AgAuCuSn (No. 156) by revTPSS → density of states within about 0.2 eV of the Fermi level 0.388 states/eV per atom, mean Fermi velocity 9.226 10⁵ m/s
PdPt2NiSi4 (No. 6), at 4 GPa by PBEsol+SOC → density of states within about 0.2 eV of the Fermi level 0.278 states/eV per atom
GaB2N2P (No. 156) by rev-vdW-DF2 → density of states within about 0.2 eV of the Fermi level 0.131 states/eV per atom
HfB2 (No. 191), on the lattice of NbB2 by TPSS → density of states within about 0.2 eV of the Fermi level 0.092 states/eV per atom
VMoGeSi3 (No. 38) by WC → density of states within about 0.2 eV of the Fermi level 0.372 states/eV per atom
GePdO2 (No. 123) by PBE → density of states within about 0.2 eV of the Fermi level 0.383 states/eV per atom, mean Fermi velocity 4.153 10⁵ m/s, shear modulus (Hill average) 23.42 GPa, Young's modulus (Hill average) 65.98 GPa, elastic constant C11 294.2 GPa, elastic constant C12 149.7 GPa
MnCdTe2 (No. 164) by r2SCAN → density of states within about 0.2 eV of the Fermi level 0.090 states/eV per atom, spin polarisation near the Fermi level 80.69 %, largest spin moment on one atom 4.388 μB
GaAlO3 (No. 221) by WC → density of states within about 0.2 eV of the Fermi level 0.426 states/eV per atom
TaReS4 (No. 187) by rev-vdW-DF2 → density of states within about 0.2 eV of the Fermi level 0.731 states/eV per atom
In2GaAlSb4 (No. 156) by LAK (remark: doubtful: the cell isn't fully relaxed) → density of states within about 0.2 eV of the Fermi level 0.009 states/eV per atom
orthorhombic NiGe (Pnma) by r2SCAN → density of states within about 0.2 eV of the Fermi level 0.272 states/eV per atom
NiGaAs (F-43m), on the lattice of NiSiAs by PBE → density of states within about 0.2 eV of the Fermi level 0.310 states/eV per atom, mean Fermi velocity 6.990 10⁵ m/s, largest spin moment on one atom 0.000 μB
CaNiH3 (No. 221) by r2SCAN → density of states within about 0.2 eV of the Fermi level 0.168 states/eV per atom
Ta (No. 225) by r2SCAN → density of states within about 0.2 eV of the Fermi level 1.108 states/eV per atom, mean Fermi velocity 5.802 10⁵ m/s
fcc Co by RPBE → density of states within about 0.2 eV of the Fermi level 1.176 states/eV per atom, mean Fermi velocity 3.826 10⁵ m/s, spin polarisation near the Fermi level -76.12 %, largest spin moment on one atom 1.686 μB; vs experiment: Co (cubic close-packed (fcc), nanocrystalline, Fm-3m): ordered moment = 1.8 μB (film, 21.6 nm, for Co, 300 K, SQUID magnetometry)
rhombohedral Sb (No. 166), -1% uniaxial strain along [11-20] by WC (remark: doubtful) → density of states within about 0.2 eV of the Fermi level 0.093 states/eV per atom
Sc3TiO6 (P-62m), on the lattice of Y3TiO6 by WC → density of states within about 0.2 eV of the Fermi level 0.651 states/eV per atom, spin polarisation near the Fermi level 43.52 %, largest spin moment on one atom 0.291 μB
Li2AuSn (No. 216) by r2SCAN → density of states within about 0.2 eV of the Fermi level 0.246 states/eV per atom, mean Fermi velocity 10.85 10⁵ m/s
TaVMoSi6 (No. 3), +2.4% biaxial strain in the (001) plane by PBEsol → density of states within about 0.2 eV of the Fermi level 0.457 states/eV per atom
Ni2SO (No. 123) by WC (remark: doubtful) → density of states within about 0.2 eV of the Fermi level 0.806 states/eV per atom, mean Fermi velocity 4.711 10⁵ m/s
CuCo4Ni3 (No. 115) by PBEsol → density of states within about 0.2 eV of the Fermi level 1.111 states/eV per atom, spin polarisation near the Fermi level -71.80 %, largest spin moment on one atom 1.717 μB
Sc2Nb2CN3 (No. 166), -1% biaxial strain in the (0001) plane by LDA → density of states within about 0.2 eV of the Fermi level 0.334 states/eV per atom
WTiO4 (Cmmm), -1.5% biaxial strain in the (100) plane by TPSS → density of states within about 0.2 eV of the Fermi level 0.573 states/eV per atom
Ba2GaSbO6 (No. 123) by LDA (remark: doubtful) → density of states within about 0.2 eV of the Fermi level 0.026 states/eV per atom